Computed values

Crystal  Symmetry  Functional  Result  lab value
SnGa₄Ba₄Se₁₂  P4̄2₁c, no. 114  r2SCAN  theoretical band gap 1.9 eV  band gap = 2.16 eV (tetragonal)
Zn₂MoO₇Te  P2₁, no. 4  revPBE  lattice constant a 5.252 Å; lattice constant b 8.962 Å; lattice constant c 7.508 Å; cell angle β 100.76 degrees  -
alpha-La  -  RPBE  volume 39 Å³ per atom  volume = 37.42 Å³/atom (diffraction)
YBCO (Ba2YCu3O7)  -  HSEsol  bulk modulus 132 GPa  bulk modulus = 114.8 GPa (single crystal, high-pressure X-ray diffraction)
In₂Li₂SiS₆  Cc, no. 9  rev-vdW-DF2  formation energy -0.9 eV per atom  -
Nb₂Mn₄O₉  P3̄c1, no. 165  r2SCAN+U  lattice constant a 5.321 Å; lattice constant c 14.316 Å  a = 5.324, c = 14.322 Å (powder, 295 K, X-ray diffraction)
Li₂SO₄·H₂O  P2₁, no. 4  r2SCAN  electronic permittivity 2.19  -
Ta₃N₅  Cmcm, no. 63  r2SCAN+D4  lattice constant a 3.866 Å; lattice constant b 10.244 Å; lattice constant c 10.278 Å  a = 3.886, b = 10.212, c = 10.262 Å (diffraction, on the paper's own axes)
full-Heusler SnHfNi₂  Fm3̄m, no. 225  rVV10  volume 16 Å³ per atom  volume = 15.19 Å³/atom (diffraction)
orthorhombic GaLaO₃  Pnma, no. 62  r2SCAN0  formation energy -3.0 eV per atom  -
TiCu₃LiS₄  P4̄3m, no. 215  rev-vdW-DF2  volume 18 Å³ per atom  -
B2 CsI  -  rVV10  longitudinal speed of sound 2.43 km/s; transverse speed of sound 1.39 km/s; Debye temperature 127 K  longitudinal speed of sound = 2.212 km/s (CsCl structure, polycrystal, derived from elastic constants and density, VRH average), transverse speed of sound = 1.276 km/s (CsCl type, 286 K, Hill average from single-crystal constants, ultrasonic pulse), Debye temperature = 124 K (single crystal, calorimetric, specific heat at 1.7-20 K)